{"formula": "RbCd4P2As", "sg": "R-3m", "xc": "PET-OMat-S (machine-learned potential)", "energy of formation [eV/atom]": -0.2}
{"formula": "Fe3Si2", "sg": "R-3m, #166", "case": "biaxially strained by -0.75% in the (0001) plane", "xc": "OFR2", "volume [Å³/atom]": 12}
{"formula": "SnO2", "sg": "Ama2", "xc": "TASK", "remark": "doubtful", "hole mass (harmonic mean over directions) [m_e]": 2.851}
{"formula": "Zn5In2S8", "sg": "I-4m2", "xc": "PET-OMat-S+D3(BJ) (machine-learned potential)", "elastic constant C44 [GPa]": 38.23, "Poisson's ratio (Hill average)": 0.297, "longitudinal speed of sound in a polycrystal [km/s]": 4.701, "transverse speed of sound in a polycrystal [km/s]": 2.528, "elastic Debye temperature [K]": 303.0}
{"formula": "ordered ZnTe0.25S0.25Se0.5", "sg": "Cm, #8", "xc": "PET-OMat-S (machine-learned potential)", "volume [Å³/atom]": 24}
{"formula": "ordered Zr0.5Ti0.5Ta6W", "sg": "Fm-3, #202", "case": "uniaxial strain ∥ [110]: +3%", "xc": "SCAN+rVV10", "density of states within about 0.4 eV of the Fermi level [states/eV per atom]": 0.972}
{"formula": "La2ScTe", "sg": "Cmme, #67", "case": "at the lattice parameters of La2BiTe", "xc": "r²SCAN", "density of states within about 0.4 eV of the Fermi level [states/eV per atom]": 1.399}
{"formula": "InB5P3Sb3", "sg": "P3m1, #156", "xc": "HSE06", "density of states within about 0.4 eV of the Fermi level [states/eV per atom]": 0.116}
{"formula": "Y2ZnAl", "sg": "P4/mmm, #123", "xc": "r²SCAN", "elastic Debye temperature [K]": 344.7}
{"formula": "ordered BiSbSe1.5Te1.5", "sg": "R-3m, #166", "case": "R-3m-ordered, unlike-pair fraction 20%", "xc": "rev-vdW-DF2", "volume [Å³/atom]": 31}
{"formula": "NaYSSe", "sg": "R3m, #160", "xc": "PBEsol", "lattice constant a [Å]": 4.009, "lattice constant c [Å]": 20.25, "density [g/cm³]": 3.941, "mean distance to the nearest neighbour [Å]": 2.808}
{"formula": "Fe3SnGe", "sg": "R-3m, #166", "case": "parallel spins", "xc": "AM05", "net moment [μB/atom]": 1.1}
{"formula": "ReFeRhGe", "sg": "F-43m", "xc": "r²SCAN", "net moment [μB/atom]": 1.0}
{"formula": "CrPd2Cu6", "sg": "C2/m, #12", "xc": "MACE-MPA-0 (machine-learned potential)", "volume [Å³/atom]": 13}
{"formula": "rhombohedral antimony(III) telluride", "sg": "R-3m, #166", "case": "+3.6% shear, axes [11-20] and [1-100]", "xc": "optPBE-vdW", "remark": "doubtful: the gap is so narrow that the bands may be crossed or inverted", "calculated smallest direct gap [eV]": 0.048}
{"formula": "HfNi2Zn", "sg": "P4/mmm, #123", "xc": "LDA", "density of states within about 0.2 eV of the Fermi level [states/eV per atom]": 0.640, "mean Fermi velocity [10⁵ m/s]": 4.025, "shear modulus (Hill average) [GPa]": 58.18, "Young's modulus (Hill average) [GPa]": 158.5, "elastic constant C11 [GPa]": 224.9, "elastic constant C12 [GPa]": 170.5}
{"formula": "ordered HgGaS1.5Se0.5", "sg": "R3m, #160", "xc": "N12-SX", "calculated band gap [eV]": 0.5}
{"formula": "Ca2NbO4", "sg": "I4/mmm, #139", "xc": "SCAN+rVV10", "density of states within about 0.2 eV of the Fermi level [states/eV per atom]": 0.382}
{"formula": "CsKSb3", "sg": "Fmmm, #69", "xc": "r²SCAN", "volume [Å³/atom]": 45}
{"formula": "copper indium telluride", "sg": "Pmn21, #31", "case": "biaxially strained by +1.5% in the (001) plane", "xc": "PET-OMAD-S (machine-learned potential)", "volume [Å³/atom]": 30, "experimental value": "unstrained CuInTe2 (I-42d): volume 29.33 Å³/atom (diffraction)"}
{"formula": "CaClI", "sg": "C2/m, #12", "xc": "PBEsol+D3(BJ)", "lowest optical phonon at the zone centre (negative if imaginary) [cm⁻¹]": 35.38}
{"formula": "AgMnSnSe4", "sg": "Imma", "xc": "r²SCAN", "remark": "doubtful", "bulk modulus [GPa]": 60}
{"formula": "CaAg2", "sg": "Imma, #74", "xc": "r²SCAN", "volume [Å³/atom]": 23, "experimental value": "volume 23.05 Å³/atom (diffraction)"}
{"formula": "Cs2Li2ZrSe4", "sg": "C222", "xc": "PBEsol", "lowest optical phonon at the zone centre (negative if imaginary) [cm⁻¹]": 27.35}
{"formula": "wurtzite cadmium(II) oxide", "case": "+2% strain along the [11-20] axis, no transverse cell relaxation", "xc": "PBEsol", "lowest optical phonon at the zone centre (negative if imaginary) [cm⁻¹]": 56.97}
{"formula": "Mg3Zn3Se5Te", "sg": "P3m1, #156", "xc": "SevenNet-0 (machine-learned potential)", "energy of formation [eV/atom]": -0.9}
{"formula": "MnReB8", "sg": "P2/m", "case": "on the lattice of MnFeB8", "xc": "LDA", "calculated band gap [eV]": 0.0}
{"formula": "SrLu2HfO6", "sg": "R-3, #148", "case": "biaxially strained by +1% in the (0001) plane", "xc": "r²SCAN", "remark": "doubtful", "hole mass (harmonic mean over directions) [m_e]": 3.358}
{"formula": "ZnCuSn2O6", "sg": "R3, #146", "xc": "PBEsol", "net moment [μB/atom]": 0.1}
{"formula": "PbRuO3", "sg": "Pnma, #62", "xc": "PBEsol", "longest distance from Pb to its first shell of neighbours [Å]": 2.501}
{"formula": "Hf2Se3", "sg": "C2/m", "xc": "HSE06", "calculated band gap [eV]": 0.0}
{"formula": "BaMgZn2", "sg": "R3m, #160", "case": "uniaxial strain ∥ [0001]: -1%", "xc": "r²SCAN", "volume [Å³/atom]": 27}